Computed values

PET-OMat-S (machine-learned potential) run on MgPt4PdSb [P4/mmm, tetragonal] finished: bulk modulus = 159 GPa
PET-MAD-S 1.6 (machine-learned potential) run on LaAg2Al2 [I4/mmm, tetragonal] (remark: doubtful: it relaxed to a cell whose proportions differ from the given one's by over 8%) finished: bulk modulus = 76 GPa
SevenNet-l3i5 (machine-learned potential) run on HfNi4Pt [F-43m] finished: bulk modulus = 200 GPa
PET-OMat-S+D3(BJ) (machine-learned potential) run on CsBaP [P4/nmm, tetragonal] finished: bulk modulus = 16 GPa
PBEsol run on MgCdPb2P4 [I-4, tetragonal] finished: bulk modulus = 55 GPa
PET-OMAD-S (machine-learned potential) run on WSe3 [Im-3, cubic] finished: bulk modulus = 76 GPa
PET-OMat-S (machine-learned potential) run on TiZrV2N4 [P3m1, trigonal] finished: bulk modulus = 210 GPa
PET-OMAD-S (machine-learned potential) run on Zr4AlB7 [P-6m2, hexagonal] finished: bulk modulus = 200 GPa
MACE-MPA-0 (machine-learned potential) run on Ta2Ru3IrAl2 [P4mm, tetragonal] finished: bulk modulus = 261 GPa
SevenNet-l3i5 (machine-learned potential) run on Zr2Ni2Ga [Cmmm, orthorhombic] finished: bulk modulus = 119 GPa
MACE-MPA-0 (machine-learned potential) run on NiMo3Se8 [R-3, rhombohedral] finished: bulk modulus = 97 GPa
PET-OMat-S (machine-learned potential) run on Re2GaC [P6_3/mmc, hexagonal] finished: bulk modulus = 232 GPa
PBEsol run on calcite LuBO3 finished: bulk modulus = 155 GPa
PET-MAD-S 1.6 (machine-learned potential) run on Ga6Si5 [R-3c, rhombohedral] finished: bulk modulus = 77 GPa
HSE06 run on MgY2O4 [Imma, orthorhombic] finished: bulk modulus = 134 GPa
PBEsol run on K5RbOTe2 [I4mm, tetragonal] finished: bulk modulus = 14 GPa
PBEsol run on perovskite YGaO3 [Pnma] finished: bulk modulus = 193 GPa
PBEsol run on Mo2Ga2C [P6_3/mmc, hexagonal] finished: bulk modulus = 169 GPa [observed: bulk modulus = 139 GPa (synchrotron X-ray diffraction in a diamond anvil cell)]
PET-OMat-S (machine-learned potential) run on Na2HgBr2I2 [P1] finished: bulk modulus = 6 GPa
PBEsol run on Ra3BaO4 [Cmmm, orthorhombic] finished: bulk modulus = 71 GPa
HSE06+D3(BJ) run on ZrTaSnTe6 [P3m1, trigonal] finished: bulk modulus = 42 GPa
PET-MAD-S 1.6+D3(BJ) (machine-learned potential) run on CaThIBr5 [P1] finished: bulk modulus = 14 GPa
SevenNet-0 (machine-learned potential) run on Sc3WRu4 [P4/mmm] finished: bulk modulus = 192 GPa
PBEsol run on HfZr3Au8 [Immm, orthorhombic] finished: bulk modulus = 170 GPa